Computed values

Rb<sub>2</sub>CuCl<sub>4</sub> (rubidium tetrachlorocuprate) [Cmce, #64] by HSE06+D3 => volume 27.5 Å³ per atom [lab value: volume = 28.70 Å³/atom (diffraction)]
Fe<sub>2</sub>MnSi [Fm-3m, #225] by PBE0 => net magnetic moment 0.09 μB per atom [lab value: saturation moment per atom = 0.4625 μB (2 K, spontaneous magnetization)]
P-phase sodium niobium oxide by LDA => lattice constant a 5.420 Å, lattice constant b 5.493 Å, lattice constant c 15.317 Å [lab value: a = 3.915 Å (perovskite, on the paper's own axes)]
NaMnF<sub>3</sub> (sodium manganese trifluoride) [Pnma, #62] by BEEF-vdW => lattice constant a 5.864 Å, lattice constant b 8.191 Å, lattice constant c 5.641 Å [lab value: a = 5.747, b = 8.004, c = 5.548 Å (diffraction, on the paper's own axes)]